{"compound": "A15 Cr3Pt", "space_group": "Pm-3n", "system": "started as P42/mmc", "method": "PBEsol", "atomic volume [Å³ per atom]": 12.3, "experiment": "volume 13.03 Å³/atom (diffraction)"}
{"compound": "sperrylite (As2Pt)", "method": "PBE", "atomic volume [Å³ per atom]": 18.5, "experiment": "volume 17.70 Å³/atom (diffraction)"}
{"compound": "ordered CdS0.5Se0.5", "space_group": "P3m1, No. 156", "method": "PBEsol", "atomic volume [Å³ per atom]": 26.5}
{"compound": "TlSe", "space_group": "P63/mmc", "system": "+0.5% biaxial strain in the (0001) plane", "method": "PET-OMAD-S (machine-learned potential)", "atomic volume [Å³ per atom]": 32.4, "experiment": "unstrained TlSe (I4/mcm): volume 28.02 Å³/atom (diffraction)"}